DFT results

## Al6P4SbAs [No. 8]
GFN1-xTB (tight binding) results
mean atomic volume: 21.8 Å³ per atom

## Ba2RuTaO6 [Fm-3m]
GGA-PBEsol results
mean atomic volume: 13.0 Å³ per atom

## hcp Hf
optB88-vdW results
mean atomic volume: 22.4 Å³ per atom
lab value: volume = 22.35 Å³/atom (diffraction)

## ZrNbCSi [No. 160]
GGA-PBE results
mean atomic volume: 15.2 Å³ per atom

## In2PI [No. 156], under 4.5 GPa pressure
PBE+D3(BJ) results
mean atomic volume: 25.4 Å³ per atom

## NaLiAs2Se4 [No. 8], +2% strain applied along the [010] axis
PET-OMAD-S (machine-learned potential) results
mean atomic volume: 22.6 Å³ per atom

## Si3P4 [No. 176], under 2 GPa pressure
PET-OMat-S (machine-learned potential) results
mean atomic volume: 21.2 Å³ per atom

## vanadium tungsten chromium nitride V2WCrN2 [No. 99]
r2SCAN meta-GGA results
mean atomic volume: 10.3 Å³ per atom

## gold bismuth scandium oxide Au2BiScO4 [No. 164]
r2SCAN meta-GGA results
mean atomic volume: 16.0 Å³ per atom

## intermetallic MnFeNi2 [No. 12], -1% strain applied along the [100] axis
MEAM (force field) results
remark: not the ground state
mean atomic volume: 11.5 Å³ per atom

## tantalum molybdenum nitride Ta3Mo3N4 [No. 99]
MACE-MPA-0 (machine-learned potential) results
mean atomic volume: 11.8 Å³ per atom

## NaLiNb2O6 [R3]
MACE-MPA-0 (machine-learned potential) results
mean atomic volume: 12.0 Å³ per atom